LDA run on Zr5Mn4Ru (space group P4/mmm) (remark: doubtful) finished: mean density of states in a window of roughly ±0.2 eV centred on EF = 1.131 states/eV per atom, spin polarisation near the Fermi level = -32.70 %
PBEsol run on USb2 (space group P4/nmm), +0.5% uniaxial strain along [100] finished: cell volume per atom = 26 A^3/atom; vs measured: unstrained USb2 (P4/nmm): volume 26.59 Å³/atom (diffraction)
HSE06 run on WVSi4C6 (space group P3m1) finished: mean density of states in a window of roughly ±0.4 eV centred on EF = 0.205 states/eV per atom
SevenNet-0 (machine-learned potential) run on Mn3FeNi4 (space group I4/mmm) (remark: doubtful: it relaxed to a cell whose proportions differ from the given one's by over 8%; without LO-TO splitting) finished: highest Γ-point phonon frequency = 245 1/cm
OFR2 run on NpSi3 (space group P4/mmm) finished: cell volume per atom = 16 A^3/atom
PBEsol run on Ca2Y2O4IBr (space group P4mm) finished: effective mass of electrons = 0.46 m_0
r²SCAN run on BaYSe2F (space group P4/mmm) finished: E_f = -2.9 eV per atom
RPA@PBEsol run on CoCuAl (space group I4mm) (remark: doubtful: it includes the strain energy of another functional's geometry) finished: E_f = -0.1 eV per atom